Crystal & Space group & System & Theory & Remark & Calculated band-gap energy [eV] & measured \\
\hline
cesium lanthanum chloride CsLaCl4 & R-3m, No. 166 & P = 6 GPa & hybrid DFT (HSE06) & - & 5.97 & - \\
GeS2 & P42/nmc & - & GW (G0W0 from LDA) & - & 2.08 & GeS2 (amorphous, glass): optical gap = 3.2 eV (approximate) \\
Ta-Nb-Mo-Co compound TaNbMo2Co8 & P3m1, No. 156 & uniaxial [1-100] strain of +2% & RPBE & - & 0.00 & - \\
wurtzite GaP & P63mc, No. 186 & - & GW (G0W0 from PBE) & - & 2.02 & GaP (P63mc): band gap = 2.19 eV (nanostructure, film, 10 K, photoluminescence excitation) \\
tetragonal perovskite NbKO3 & - & - & HSE06@PBE & - & 3.48 & - \\
PbSO4 & Pmn21, No. 31 & - & AM05 & - & 4.03 & - \\
cesium indium sulfide CsInS2 & I4/mcm, No. 140 & - & LDA (VWN) & - & 1.97 & - \\
Mg2GeSiN4 & Pc, No. 7 & - & DFT (PBE) & - & 3.45 & - \\
ordered MoSe0.25Te1.75 & P3m1, No. 156 & - & hybrid DFT (HSE06) & - & 0.71 & - \\
ordered Ga0.625Al0.375N & Cm, No. 8 & uniaxial [001] strain of +1.5% & GLLB-SC & - & 4.17 & - \\
GeSi2O6 & C2 & - & DFT-LDA & - & 4.76 & - \\
SiSn & P63mc & - & DFT (r2SCAN) & - & 0.44 & - \\
copper gallium aluminum selenide Cu2GaAlSe4 & I-4, No. 82 & - & HSEsol & - & 1.68 & CuAl0.5Ga0.5Se2 (alloy): band gap = 2.21 eV (single crystal, 10 K, from A exciton series, wavelength-modulated reflectivity) \\
Hf3Si3N8 & P31c, No. 159 & - & DFT (PBEsol) & - & 2.29 & - \\
Y-Ru compound Y3Ru & Pnma, No. 62 & -2% equibiaxial strain in (001) & RPBE & - & 0.00 & - \\
barium zirconium titanium oxide Ba2ZrTiO6 & Amm2, No. 38 & uniaxial [100] strain of -1% & DFT-LDA & - & 2.76 & unstrained Ba2ZrTiO6 (alloy, Pm-3m): band gap = 3.3 eV (diffuse reflectance) \\
titanium niobium boride Ti3NbB4 & Pm, No. 6 & -3.6% equibiaxial strain in (010) & DFT (PBE) & - & 0.00 & - \\
barium titanium platinum oxide Ba4Ti2PtO10 & Cmce, No. 64 & uniaxial strain ∥ [010]: +3%, transverse dimensions constant & DFT (PBEsol) & - & 2.01 & - \\
ordered Hf0.25Ti0.75O2 & C2/m, No. 12 & uniaxial [001] strain of +0.8% & HSE06+D3(BJ)-ATM & - & 3.43 & - \\
WTiO4 & Cmmm & +0.8% uniaxial strain along [010] & DFT (PBE) & - & 0.00 & - \\
PbSiGe2 & P-4m2, No. 115 & -0.5% equibiaxial strain in (001) & rev-vdW-DF2 & - & 0.00 & - \\
wurtzite AlN & P63mc & -1% biaxial strain in the (0001) plane & GW (G0W0 from PBE) & - & 5.73 & unstrained AlN (wurtzite, P63mc): band gap = 6.28 eV (300 K) \\
tantalum vanadium oxide Ta3VO10 & Pm, No. 6 & P = 10 GPa & revPBE+D3(BJ)-ATM & - & 1.61 & - \\
Zn4SbB3O10 & Cm, No. 8 & - & PBE+D3 & - & 2.44 & - \\
zirconium molybdenum nitride Zr3MoN4 & Cmmm, No. 65 & P = 12 GPa & DFT (PBEsol) & - & 0.00 & - \\
HfZrTi2N2 & P21 & - & DFT (r2SCAN) & - & 0.00 & - \\
2H-MoTe2 & - & -2% equibiaxial strain in (0001) & r²SCAN+rVV10 & - & 0.76 & unstrained MoTe2 (P63/mmc): band gap = 0.94 eV (room-temperature photoluminescence) \\
Na6ZnSn2 & C2/m & -1.6% biaxial strain in the (010) plane & DFT (r2SCAN) & doubtful: the gap is so narrow that the bands may be crossed or inverted & 0.09 & - \\
Sb5AsSe3Te3 & P3m1 & - & r²SCANh & doubtful: the step to a band edge, which was taken from another method's bands, may not hold here & 0.28 & - \\
tungsten sulfide WS2 & P63/mmc, No. 194 & +1.2% equibiaxial strain in (0001) & hybrid DFT (HSE06) & - & 1.41 & unstrained WS2 (P63/mmc): band gap = 1.35 eV (indirect, bulk) \\
Ta-Cu-Al compound Ta2CuAl & Pmmm, No. 47 & - & DFT (PBEsol) & - & 0.00 & - \\
hafnium zirconium vanadium nitride HfZr2VN4 & Pmm2, No. 25 & - & DFT (PBE) & - & 0.00 & - \\